Formula	Theory	V/N [Å3/atom]	measured
B1 lithium fluoride	r2SCAN+D3(BJ)-ATM	7.8	volume = 8.17 Å³/atom (diffraction)